Calculated properties

LDA predicts that Ti2Au (space group I4/mmm) has a density of states within about 0.2 eV of the Fermi level of 0.545 states/eV per atom and a mean Fermi velocity of 3.476 10⁵ m/s.
PBEsol gives ordered Mg0.2Hg0.8S0.2Te0.8 (space group I-4m2, no. 119) (-1.5% (001) biaxial strain) an energy relative to the unstrained cell of 1.820 meV/atom and a mean in-plane stress, positive in tension of -0.608 GPa.
GLLB-SC gives stannous iodide (space group C2/m, no. 12) a theoretical smallest direct gap of 2.850 eV. Experiment gives SnI2 (layered 2H-PbI2 type (1T) monolayer, P-3m1) a band gap of 2.9 eV (monolayer, film, scanning tunnelling spectroscopy).
r2SCAN+rVV10 predicts that MnPd2Pb (space group Fm-3m, no. 225) has a volume of 17.0 Å³/atom.
BEEF-vdW predicts that orthorhombic GeS (space group Pnma) (+1.5% shear strain between [010] and [100]) has a theoretical band gap of 1.45 eV. As measured, unstrained GeS (orthorhombic distorted rocksalt, Pnma) has a band gap of 1.7 eV.
HSE06 predicts that ZrNbN2 (space group P4/mmm, no. 123) (shear strain of +1.12% between the [110] and [001] directions) has a density of states within about 0.2 eV of the Fermi level of 0.368 states/eV per atom, a mean Fermi velocity of 9.655 10⁵ m/s, an energy relative to the unstrained cell of 0.572 meV/atom and a shear stress of 1.489 GPa.
r2SCAN gives Ag2Cu2TiS4 (space group I-42m, no. 121) a hole mass (harmonic mean over directions) of 1.122 m_e.
LDA gives Mg4Rh3Ir (space group R-3m, no. 166) a volume of 14.3 Å³/atom.
r2SCAN predicts that ordered WSe1.25Te0.75 (space group P3m1, no. 156) (uniaxial strain ∥ [1-100]: +2%) has a theoretical band gap of 0.41 eV.
LDA gives Ta2Mo (space group P4/nmm, no. 129) a volume of 16.4 Å³/atom.
PBEsol gives Ti2NbGe6 (space group C222, no. 21) a volume of 15.6 Å³/atom.
r2SCAN+SOC predicts that Ti2TaGe6 (space group C222, no. 21) has an energy of formation of -0.34 eV/atom.
Stillinger-Weber (force field) gives ZnCd2Se3 (space group P3m1, no. 156) (uniaxial strain ∥ [0001]: -3%) an energy relative to the unstrained cell of 6.158 meV/atom and a uniaxial stress, positive in tension of -2.562 GPa.
N12 predicts that ordered Sr0.5Ca1.5Ag3Ga (space group R3m, no. 160) has a density of states within about 0.4 eV of the Fermi level of 0.498 states/eV per atom.
AM05 gives SrPtAs (space group I41md, no. 109) a volume of 22.7 Å³/atom.
PBEsol predicts that potassium bismuth double tungstate (space group I-4, no. 82) has a mean electron mass of 0.96 m_e.
PET-OMat-S (machine-learned potential) gives ZrTiMoN3 (space group P312, no. 149) an energy of formation of -1.13 eV/atom.
r2SCAN+D4 predicts that ordered Hg0.5Cd0.25Zn0.25Te (space group I-4, no. 82) has a hole mass (harmonic mean over directions) of 0.102 m_e.
PBEsol predicts that KCoSe2 (space group R3m, no. 160) (remark: without LO-TO splitting) has a top optical phonon of 268 cm-1.
vdW-DF3-opt1 gives Ta5Sn (space group Cmmm, no. 65) (remark: doubtful: it includes the strain energy of another functional's geometry) an energy of formation of -0.02 eV/atom.
PBEsol gives Y2ScInO (space group P4/mmm, no. 123) a lowest optical phonon at the zone centre (negative if imaginary) of 110.8 cm⁻¹.
r2SCAN+D3(BJ)-ATM predicts that Ba3Sc4O9 (space group R-3, no. 148) (remark: doubtful: it includes the strain energy of another functional's geometry) has an energy of formation of -3.58 eV/atom.
HSE06 predicts that lead metastannate (space group Cmcm, no. 63) (remark: without LO-TO splitting) has a top optical phonon of 642 cm-1.
HISS predicts that indium(II) telluride (space group Fm-3m, no. 225) has a density of states within about 0.2 eV of the Fermi level of 0.440 states/eV per atom and a mean Fermi velocity of 10.18 10⁵ m/s.